CaMnSi2O6 (R-3), -3% strain applied along the [11-20] axis; GGA-PBEsol; maximum atom-resolved spin moment: 4.274 μ_B; strain-induced change in total energy: 3.369 meV atom⁻¹; uniaxial stress (tension positive): -2.796 GPa
MnAlF5 (Immm), (100) plane strained biaxially by +2.4%; GGA-PBEsol; maximum atom-resolved spin moment: 4.336 μ_B; strain-induced change in total energy: 9.558 meV atom⁻¹; average in-plane normal stress (+ tensile, − compressive): 4.992 GPa [observed: unstrained MnAlF5 (phase not stated): ordered moment = 4.05 μB (for Mn, 1.2 K)]
K2MoOBr5 (I4mm); DFT-LDA; maximum atom-resolved spin moment: 0.813 μ_B
GdZnAsO (R-3m); GGA-PBEsol; maximum atom-resolved spin moment: 6.746 μ_B
Pb2MnTeO6 (Fm-3m); r²SCAN (remark: not the ground state); maximum atom-resolved spin moment: 4.310 μ_B
VInSbF6 (P3); HSE; maximum atom-resolved spin moment: 2.694 μ_B
rhombohedral BiFeO3 (R3c), (0001)-plane biaxial strain: -3%, cell clamped out of plane; SCAN+rVV10; maximum atom-resolved spin moment: 3.926 μ_B; strain-induced change in total energy: 30.62 meV atom⁻¹; average in-plane normal stress (+ tensile, − compressive): -13.65 GPa [observed: unstrained BiFeO3 (R3c): ordered moment = 3.75 μB (for Fe)]
BaMnZnF6 (P312); LDA+U; maximum atom-resolved spin moment: 4.533 μ_B
Ba2LaRuO6 (P-1), +0.5% biaxial strain in the (100) plane; r²SCAN (remark: not the ground state); maximum atom-resolved spin moment: 1.822 μ_B; strain-induced change in total energy: 0.422 meV atom⁻¹; average in-plane normal stress (+ tensile, − compressive): 0.861 GPa [observed: unstrained Ba2LaRuO6 (P-1): ordered moment = 1.96 μB (powder, for Ru, neutron diffraction)]
paramontroseite VO2 (Pnma), (010) plane strained biaxially by +2.4%; HSE12s; maximum atom-resolved spin moment: 0.888 μ_B; strain-induced change in total energy: 12.12 meV atom⁻¹; average in-plane normal stress (+ tensile, − compressive): 7.485 GPa
YMnCoGe2 (F222); DFT-LDA (remark: doubtful: the result may owe much to the strain of another method's geometry); maximum atom-resolved spin moment: 2.577 μ_B
CaInVF6 (P312); DFT-LDA; maximum atom-resolved spin moment: 1.805 μ_B
CuBi2F8 (C2/m); BLYP+U; maximum atom-resolved spin moment: 0.837 μ_B
CaMnBr4Cl2 (C2); DD-r2SCANH; maximum atom-resolved spin moment: 3.530 μ_B
BaMoPO6 (P312); PBEsol+U+SOC (remark: not the ground state); maximum atom-resolved spin moment: 0.908 μ_B; maximum magnitude of the site-projected orbital moment: 0.006 μ_B
Eu6STe5 (C2/m); HSE; maximum atom-resolved spin moment: 6.959 μ_B